Computed values

Q: What does HSE06 give for O6Rb2SnTe (space group #2)?
A: The calculated smallest direct gap is 3.95 eV.

Q: What does HSE06 give for ErSF (space group P4/nmm) (remark: 4f levels left out)?
A: The calculated smallest direct gap is 2.23 eV.

Q: What does HSE06 give for LuRbSe2 (space group #186)?
A: The calculated smallest direct gap is 3.41 eV.

Q: What does HSE06 give for Al2Se4Sn (space group #5)?
A: The calculated smallest direct gap is 1.99 eV.

Q: What does HSE06 give for F6HgSn (space group #148)?
A: The calculated smallest direct gap is 4.52 eV.

Experiment gives BiOCl (P4/nmm) a smallest direct gap of 3.5 eV (298 K, optical absorption).
Q: What does HSE06 give for bismoclite (bismuthyl chloride)?
A: The calculated smallest direct gap is 4.08 eV.

Task: estimate the r2SCAN result for NO4PSr3 (space group #9).
Answer: calculated smallest direct gap 4.56 eV

Q: What does HSE06 give for Bi2ClO4Y (space group #123)?
A: The calculated smallest direct gap is 2.74 eV.

In experiments on Li3AlP2 (Cmce), the band gap is 2.75 eV (orthorhombic, approximate value).
Q: What does HSE06 give for Li3AlP2 (space group Cmce)?
A: The calculated smallest direct gap is 2.18 eV.

Task: estimate the r2SCAN+rVV10 result for Ra3BiBO3 (space group Pmn21).
Answer: calculated smallest direct gap 1.31 eV

Task: estimate the HSE06 result for H6PdRb2 (space group #225).
Answer: calculated smallest direct gap 4.50 eV

Q: What does HSE06 give for LuOI (lutetium oxyiodide) (space group #129)?
A: The calculated smallest direct gap is 4.57 eV.

Q: What does HSE06 give for AlCu2GaO4 (space group #12)?
A: The calculated smallest direct gap is 3.14 eV, the ρ is 5.70 g/cc and the decomposition energy ΔE_d (compound minus competing phases) is 8 meV atom⁻¹.

Task: estimate the r2SCAN result for Bi2LaO6Sb (space group #4).
Answer: calculated smallest direct gap 2.31 eV

Q: What does HSE06+D3 give for Cl12Hg3Tl2 (space group #10)?
A: The calculated smallest direct gap is 3.44 eV, the ρ is 4.99 g/cc and the decomposition energy ΔE_d (compound minus competing phases) is 24 meV atom⁻¹.

In the lab, TlBr (Pm-3m) shows a smallest direct gap of 3.05 eV (optical).
Q: What does HSE06 give for B2 thallous bromide?
A: The calculated smallest direct gap is 2.46 eV.